Simulation summary

cubic Rb2KTlF6 in Fm-3m, #225
functional: r2SCAN0
calculated band-gap energy: 7.1 eV

olivine-type Ca2SiS4
functional: r2SCANh
calculated band-gap energy: 4.2 eV

orthorhombic LiSrSb in Pnma, #62
functional: r2SCAN meta-GGA
calculated band-gap energy: 1.1 eV

tetragonal LuSbO4 in I4_1md, #109
functional: HSE06 hybrid DFT
calculated band-gap energy: 2.7 eV

orthorhombic Sr3Zr2O7 in Cmc2_1, #36
functional: HSE06 hybrid DFT
calculated band-gap energy: 5.3 eV

rhombohedral AcTh2O4N in R3m, #160
functional: HSE06 hybrid DFT
calculated band-gap energy: 4.0 eV

KLiP2S6 in P1
functional: DD-r2SCANH
calculated band-gap energy: 4.3 eV

CuGaI2Br2 in C2
functional: HSE06 hybrid DFT
calculated band-gap energy: 3.1 eV

cubic K2CoCl6 in Fm-3m, #225
functional: r2SCAN+U
calculated band-gap energy: 0.0 eV

orthorhombic RbAs in P2_12_12_1, #19
functional: HSE06 hybrid DFT
calculated band-gap energy: 1.3 eV

hexagonal HfMoSi in P-62m, #189
functional: DFT (PBE)
calculated band-gap energy: 0.0 eV

cubic HgCd3Te4 in P-43m, #215
functional: r2SCAN+rVV10
calculated band-gap energy: 0.7 eV
observed: Cd0.75Hg0.25Te (alloy, F-43m): optical gap 1.15 eV (film, electrodeposited as x = 0.72, annealed at 300 C with Hg loss, optical absorption)

tetragonal SrRh2Ge2 in I4/mmm, #139
functional: r2SCAN meta-GGA
calculated band-gap energy: 0.0 eV

BaTa2O6 in P4/mmm
functional: G0W0 with spin-orbit coupling
calculated band-gap energy: 3.9 eV
observed: BaTa2O6 (orthorhombic): band gap 4.1 eV

tetragonal KLiMg2P2 in P4/nmm, #129
functional: r2SCANh
calculated band-gap energy: 2.7 eV

trigonal ZrS2 in P-3m1, #164
functional: DD-r2SCANH with spin-orbit coupling
calculated band-gap energy: 1.5 eV
observed: band gap 1.68 eV (1T octahedral layered)